r2SCAN+D3(BJ) predicts that δ-GaSe has an a of 3.754 angstrom, a lattice parameter c of 32.19 angstrom, a density of 5.027 g/cc and a mean nearest-neighbour distance of 2.443 angstrom. In experiments on GaSe (P63mc), a = 3.755, c = 31.99 Å (δ, single crystal, X-ray diffraction). In experiments on GaSe (hexagonal (lamellar)), the density is 5.01 g/cm³.

rVV10 gives C18H12N2Se2 in P-1 (at 2 GPa) an a of 3.372 angstrom, a b of 7.867 angstrom, a lattice parameter c of 12.67 angstrom, a density of 2.107 g/cc, a mean nearest-neighbour distance of 1.199 angstrom and a smallest first-neighbour distance of carbon of 1.086 angstrom.

r2SCAN meta-GGA gives MgAl₂ZrO₆ in #164 an a of 3.286 angstrom, a lattice parameter c of 11.29 angstrom, a density of 4.177 g/cc and a mean nearest-neighbour distance of 1.896 angstrom.

HSE06 hybrid DFT gives CuBSSe in #9 (-0.8% biaxial strain in the (100) plane) an a of 7.330 angstrom, a b of 7.269 angstrom, a lattice parameter c of 5.770 angstrom, a density of 5.024 g/cc, a mean nearest-neighbour distance of 2.050 angstrom and a smallest first-neighbour distance of selenium of 2.068 angstrom.

r2SCAN meta-GGA gives Sc4FeAl3 in P4/mmm (+0.8% biaxial strain in the (001) plane) an a of 3.264 angstrom, a lattice parameter c of 13.73 angstrom, a density of 3.594 g/cc, a mean nearest-neighbour distance of 2.852 angstrom, a smallest first-neighbour distance of aluminum of 2.918 angstrom and a longest Al bond length in the first coordination shell of 3.630 angstrom.

r2SCAN meta-GGA gives In₅As₃S₃ in #25 an a of 4.191 angstrom, a b of 12.54 angstrom, a lattice parameter c of 5.993 angstrom, a density of 4.720 g/cc and a mean nearest-neighbour distance of 2.517 angstrom.

r2SCAN meta-GGA predicts that In₄NP₂As in #25 has an a of 4.041 angstrom, a b of 8.179 angstrom, a lattice parameter c of 5.659 angstrom, a density of 5.417 g/cc and a mean nearest-neighbour distance of 2.379 angstrom.

r2SCAN meta-GGA predicts that CuAlF4 in P-43m (at 2 GPa) has an a of 4.290 angstrom, a density of 3.502 g/cc, a mean nearest-neighbour distance of 1.738 angstrom, a smallest first-neighbour distance of aluminum of 1.678 angstrom, a longest Al bond length in the first coordination shell of 1.678 angstrom and a relative change in volume ΔV/V_0 of -2.858 %.

r2SCAN meta-GGA gives AgInTeS in #24 an a of 6.082 angstrom, a b of 6.323 angstrom, a lattice parameter c of 12.03 angstrom, a density of 5.487 g/cc, a mean nearest-neighbour distance of 2.600 angstrom and a smallest first-neighbour distance of tellurium of 2.777 angstrom.

r2SCAN meta-GGA predicts that PtNi8 in I4/mmm (spins ferromagnetic) has an a of 7.520 angstrom, a lattice parameter c of 3.546 angstrom, a density of 11.01 g/cc and a mean nearest-neighbour distance of 2.447 angstrom.

r2SCAN+D3(BJ) gives HfTe₅ in #63 (+1.5% uniaxial strain along [001]) an a of 3.963 angstrom, a lattice parameter c of 13.87 angstrom, a density of 6.703 g/cc, a mean nearest-neighbour distance of 2.883 angstrom, a smallest first-neighbour distance of tellurium of 2.756 angstrom and a longest Te bond length in the first coordination shell of 3.640 angstrom. As measured, HfTe5 (Cmcm) has a = 3.974, b = 14.492, c = 13.73 Å (diffraction, on the paper's own axes). As measured, unstrained HfTe5 (Cmcm) has a density of 6.858 g/cm³ (X-ray lattice constants).

r2SCAN meta-GGA predicts that CaPtGa₆ in #123 (+0.5% biaxial strain in the (001) plane) has an a of 4.316 angstrom, a lattice parameter c of 8.124 angstrom, a density of 7.171 g/cc, a mean nearest-neighbour distance of 2.624 angstrom, a smallest first-neighbour distance of calcium of 3.284 angstrom and a longest Ca bond length in the first coordination shell of 3.427 angstrom.

DFT (PBEsol) predicts that ZrNb₂N in #129 has an a of 3.277 angstrom, a lattice parameter c of 11.17 angstrom, a density of 8.059 g/cc and a mean nearest-neighbour distance of 2.302 angstrom.

r2SCAN meta-GGA predicts that Ga₇N₅P₂ in #119 (-2% uniaxial strain along [001]) has an a of 3.419 angstrom, a lattice parameter c of 32.38 angstrom, a density of 5.440 g/cc, a mean nearest-neighbour distance of 2.033 angstrom, a smallest first-neighbour distance of phosphorus of 2.256 angstrom and a longest P bond length in the first coordination shell of 2.257 angstrom.

r2SCAN meta-GGA gives Ca₂ScTaO₆ in #123 an a of 4.000 angstrom, a lattice parameter c of 8.085 angstrom, a density of 5.161 g/cc and a mean nearest-neighbour distance of 2.107 angstrom.

rev-vdW-DF2 predicts that SbF3 in Ama2 has an a of 7.174 angstrom, a density of 4.660 g/cc and a mean nearest-neighbour distance of 2.019 angstrom. As measured, it has a = 7.26, b = 7.46, c = 4.95 Å (diffraction, on the paper's own axes) and a density of 4.379 g/cm³ (orthorhombic, 294 K).

DFT (PBEsol) predicts that rhombohedral Ba₂BiTaO₆ has an a of 6.075 angstrom, a lattice parameter c of 14.59 angstrom, a density of 8.125 g/cc, a mean nearest-neighbour distance of 2.165 angstrom, a smallest first-neighbour distance of tantalum of 1.995 angstrom and a longest Ta bond length in the first coordination shell of 1.995 angstrom.

r2SCAN meta-GGA predicts that Ba3SrPd4Te4 in C2 (-0.75% biaxial strain in the (010) plane) has an a of 6.484 angstrom, a b of 16.41 angstrom, a lattice parameter c of 6.485 angstrom, a density of 6.909 g/cc, a mean nearest-neighbour distance of 2.951 angstrom and a smallest first-neighbour distance of tellurium of 2.680 angstrom.

r2SCAN meta-GGA predicts that ScCoZn in #74 (-1% biaxial strain in the (100) plane) has an a of 5.064 angstrom, a b of 5.116 angstrom, a lattice parameter c of 6.702 angstrom, a density of 6.475 g/cc, a mean nearest-neighbour distance of 2.551 angstrom and a smallest first-neighbour distance of cobalt of 2.459 angstrom.

r2SCAN meta-GGA predicts that Ti₈Al₄CN₃ in #164 has an a of 3.000 angstrom, a lattice parameter c of 27.28 angstrom, a density of 4.256 g/cc, a mean nearest-neighbour distance of 2.272 angstrom, a smallest first-neighbour distance of aluminum of 2.822 angstrom and a longest Al bond length in the first coordination shell of 3.000 angstrom.

rev-vdW-DF2 gives NiGa₂S₄ in #12 an a of 6.271 angstrom, a b of 3.609 angstrom, a lattice parameter c of 12.02 angstrom, a density of 3.986 g/cc, a mean nearest-neighbour distance of 2.286 angstrom and a cell angle beta (conventional cell) of 90.18 deg.

rVV10 gives C6F8O4 in P-1 (at 3 GPa) an a of 4.259 angstrom, a lattice parameter c of 9.233 angstrom, a density of 2.585 g/cc, a mean nearest-neighbour distance of 1.317 angstrom, a smallest first-neighbour distance of carbon of 1.203 angstrom and a longest C bond length in the first coordination shell of 1.478 angstrom.

r2SCAN meta-GGA predicts that Sn4Ge3Si3 in Imm2 has an a of 4.197 angstrom, a b of 4.218 angstrom, a lattice parameter c of 29.91 angstrom, a density of 4.874 g/cc, a mean nearest-neighbour distance of 2.547 angstrom and a smallest first-neighbour distance of silicon of 2.442 angstrom.

r2SCAN meta-GGA predicts that ZrTiIr₄Cu₂ in #123 (at 2 GPa) has an a of 3.958 angstrom, a lattice parameter c of 14.61 angstrom, a density of 15.02 g/cc, a mean nearest-neighbour distance of 2.673 angstrom, a smallest first-neighbour distance of copper of 2.637 angstrom and a longest Cu bond length in the first coordination shell of 2.799 angstrom.

r2SCAN+rVV10 gives TiSnPtTe₆ in #8 (-3.6% biaxial strain in the (010) plane) an a of 14.55 angstrom, a b of 4.070 angstrom, a lattice parameter c of 8.764 angstrom, a density of 7.513 g/cc, a mean nearest-neighbour distance of 2.735 angstrom and a smallest first-neighbour distance of tin of 2.852 angstrom.

r2SCAN meta-GGA predicts that LaIr₃Ni₂ in #191 has an a of 5.279 angstrom, a lattice parameter c of 4.039 angstrom, a density of 14.19 g/cc and a mean nearest-neighbour distance of 2.616 angstrom.

DFT (PBEsol) gives LiSc4Ir2 in R-3m an a of 4.538 angstrom, a lattice parameter c of 21.90 angstrom, a density of 7.286 g/cc and a mean nearest-neighbour distance of 2.729 angstrom.

r2SCAN meta-GGA gives ScAuIn₅ in #123 (-1% uniaxial strain along [001]) an a of 4.770 angstrom, a lattice parameter c of 7.187 angstrom, a density of 8.287 g/cc, a mean nearest-neighbour distance of 2.932 angstrom, a smallest first-neighbour distance of gold of 2.851 angstrom and a longest Au bond length in the first coordination shell of 2.851 angstrom.

r2SCAN meta-GGA predicts that TiCo₄Al₃ in #123 (-1.2% biaxial strain in the (110) plane) has an a of 5.639 angstrom, a lattice parameter c of 2.887 angstrom, a density of 6.596 g/cc, a mean nearest-neighbour distance of 2.445 angstrom, a smallest first-neighbour distance of cobalt of 2.445 angstrom and a longest Co bond length in the first coordination shell of 2.480 angstrom.

r2SCAN meta-GGA predicts that K2Te5 in C2/m has an a of 11.23 angstrom, a b of 9.070 angstrom, a lattice parameter c of 5.818 angstrom, a density of 4.475 g/cc, a mean nearest-neighbour distance of 3.068 angstrom and a cell angle beta (conventional cell) of 116.2 deg.

r2SCAN meta-GGA gives Cu₃InSn₃Bi in #25 (at 3 GPa) an a of 4.388 angstrom, a b of 8.148 angstrom, a lattice parameter c of 4.861 angstrom, a density of 8.318 g/cc, a mean nearest-neighbour distance of 2.654 angstrom and a smallest first-neighbour distance of copper of 2.516 angstrom.

rev-vdW-DF2 predicts that Cr₂PdTe₆ in #162 (-0.5% uniaxial strain along [11-20]) has an a of 6.731 angstrom, a lattice parameter c of 5.799 angstrom, a density of 7.148 g/cc, a mean nearest-neighbour distance of 2.684 angstrom, a smallest first-neighbour distance of chromium of 2.678 angstrom and a longest Cr bond length in the first coordination shell of 2.680 angstrom.